Q: What does DFT (r2SCAN) give for calcite-type manganese carbonate?
A: The bulk elastic modulus is 110 GPa.
In experiments on it, the bulk modulus is 108 GPa (compression equation of state).

Task: estimate the RPBE result for thulium nickel borocarbide (I4/mmm, #139).
Answer: longitudinal sound velocity 5.82 km s⁻¹, transverse elastic wave velocity 2.99 km s⁻¹ and Debye characteristic temperature 444 K
Measurements on TmNi2B2C (phase not stated) find a Debye temperature of 320 K (1.5 to 400 K, calorimetric, specific heat).

Q: What does vdW-DF3-opt2 give for Hf<sub>2</sub>SnC MAX phase (P6<sub>3</sub>/mmc, No. 194)?
A: The elastic tensor component C<sub>33</sub> is 258 GPa, the elastic tensor component C<sub>44</sub> is 102 GPa and the elastic tensor component C<sub>66</sub> is 91.3 GPa.

Q: What does rVV10 give for HoPO4 (I41/amd) (remark: 4f levels left out)?
A: The computed lowest direct bandgap is 5.64 eV.

Task: estimate the hybrid DFT (HSE06) result for BiTeI (P3m1, No. 156) (on the r2SCAN+rVV10 structure).
Answer: computed lowest direct bandgap 1.73 eV
In experiments on BiTeI (P-3m1), the band gap is 0.38 eV.

Task: estimate the BLYP result for delta-MoN (P6<sub>3</sub>mc, No. 186).
Answer: a-axis lattice constant 5.848 angstrom and length of lattice vector c 5.710 angstrom
Measurements on MoN (P63mc) find a = 5.725, c = 5.608 Å (hexagonal, superstructure cell with doubled axes).

Q: What does HSE06+D3 give for double perovskite Sr<sub>2</sub>InNbO<sub>6</sub> (P2<sub>1</sub>/c, No. 14)?
A: The computed band-gap energy is 5.48 eV.

Task: estimate the DFT (r2SCAN) result for wurtzite CdS.
Answer: shear modulus (isotropic average) 17.0 GPa, tensile modulus (isotropic) 46.6 GPa, isotropic Poisson ratio ν 0.371, elastic tensor component C<sub>11</sub> 84.5 GPa, elastic tensor component C<sub>12</sub> 52.0 GPa and elastic tensor component C<sub>13</sub> 44.4 GPa
In the lab, it shows a shear modulus of 15 GPa (hexagonal, polycrystal, 293 K), a Young's modulus of 42 GPa (hexagonal, polycrystal, 293 K), a Poisson's ratio of 0.38 (hexagonal, 293 K, polycrystal average from single-crystal data), a C11 of 84.32 GPa (quoted from Bolef et al.), a C12 of 53.2 GPa and a C13 of 46.2 GPa (single crystal, 298 K).

Q: What does DD-RSH-CAM with spin-orbit coupling give for KInS<sub>2</sub> (C2/c, No. 15) (on the r2SCAN+rVV10 structure)?
A: The computed lowest direct bandgap is 4.18 eV.

Q: What does r²SCAN+rVV10 give for zero-dimensional perovskite Cs<sub>4</sub>PbBr<sub>6</sub> (remark: the highest of several in any direction)?
A: The Γ-point LO phonon wavenumber is 131 cm^-1.

Task: estimate the B3LYP result for B1 PrAs.
Answer: ΔE<sub>f</sub> -1.75 eV/atom
Experiment gives PrAs (Fm-3m) a formation enthalpy of -73.4 kcal/mol (NaCl structure).

Q: What does optB86b-vdW give for β-K2SO4-type Ba<sub>2</sub>SiO<sub>4</sub>?
A: The volume per atom is 15.8 Å^3/atom.
Experiment gives it a volume of 15.84 Å³/atom (diffraction).